r2SCAN+rVV10 gives Tl2Co3S4 (Ibam) a V/N of 20.9 A^3/atom.

DFT (r2SCAN) predicts that SmGaSb2 (C2221) has a V/N of 26.2 A^3/atom. In the lab, SmGaSb2 (C2221) shows a volume of 25.77 Å³/atom (295 K, diffraction).

DFT (PBE) gives Rb3TaSe4 (P-421c) a V/N of 38.1 A^3/atom.

r2SCAN+rVV10 gives BaCdSb2 (I4/mmm) a V/N of 31.8 A^3/atom.

DFT (r2SCAN) gives AgBi2FeS5 (P2/m) a V/N of 24.5 A^3/atom.

DFT (PBE) gives cubic perovskite CsPbF3 a V/N of 23.6 A^3/atom. When it is measured, the volume is 21.77 Å³/atom (diffraction).

r2SCANh predicts that Cs2BiO2I (C2/m) has a V/N of 34.3 A^3/atom.

r2SCAN+rVV10 gives Na3PaSe4 (P2/c) a V/N of 25.6 A^3/atom.

DFT (r2SCAN) predicts that Y13Ni6 (Im-3) has a V/N of 25.6 A^3/atom.

DFT (r2SCAN) gives Cs4AuTlSn3 (Cc) a V/N of 43.7 A^3/atom.

r2SCAN+rVV10 gives MnVO3(SO4) (P21) a V/N of 13.7 A^3/atom.

r2SCAN+U+rVV10 gives Ca2Mn2AsBr5 (P-3m1) a V/N of 29.7 A^3/atom.

DFT (r2SCAN) gives KBaRe2O6 (P4/mmm) a V/N of 12.5 A^3/atom.

DFT (r2SCAN) predicts that RaSi7P10 (P1) (no spin) has a V/N of 20.9 A^3/atom.

r2SCAN+U gives Mn3Fe2O2F8 (Pbcn) a V/N of 11.9 A^3/atom.

r2SCAN+rVV10 gives BaSnS2 (P21/c) a V/N of 28.0 A^3/atom. As measured, it has a volume of 28.57 Å³/atom (diffraction).

DFT (PBE) gives Ni3Rh4Cu (P-4m2) a V/N of 12.7 A^3/atom.

DFT (r2SCAN) gives Sc2Zr2B5C (P-3m1) a V/N of 11.6 A^3/atom.

r2SCAN+D3 predicts that RhTeI (C2/m) has a V/N of 27.9 A^3/atom.

DFT (r2SCAN) predicts that BaSrTc2O6 (P4/mmm) has a V/N of 12.8 A^3/atom.

DFT (r2SCAN) gives FeV2Se4 (C2/m) a V/N of 19.3 A^3/atom.

DFT (r2SCAN) predicts that AgCuB2S4 (I-4) has a V/N of 15.2 A^3/atom.

r2SCAN+rVV10 predicts that NaRaAs (P-62m) has a V/N of 31.9 A^3/atom.

DFT (r2SCAN) gives NaRa2IO6 (R-3m) a V/N of 15.5 A^3/atom.

HSEsol predicts that Cs2MgHgF6 (R-3m) has a V/N of 17.4 A^3/atom.

DFT (r2SCAN) predicts that Ni3Ga (Fm-3m) has a V/N of 11.1 A^3/atom.

DFT (r2SCAN) predicts that CrTiF5 (C2/c) has a V/N of 13.8 A^3/atom.

DFT (r2SCAN) predicts that Cs2RbHgF5 (Cmmm) has a V/N of 23.3 A^3/atom.

DFT (r2SCAN) gives CsFeRuAs2 (Pmma) a V/N of 24.3 A^3/atom.

DFT (r2SCAN) gives LiBa4CuO4(CO3)2 (I-42m) a V/N of 14.1 A^3/atom.

PBE0 predicts that KSc(SO4)2 (C2) has a V/N of 16.6 A^3/atom.

DFT (PBE) predicts that Cs2NaBiCl6 (Fm-3m) has a V/N of 33.8 A^3/atom. As measured, Cs2NaBiCl6 (Fm-3m) has a volume of 31.87 Å³/atom (298 K, diffraction).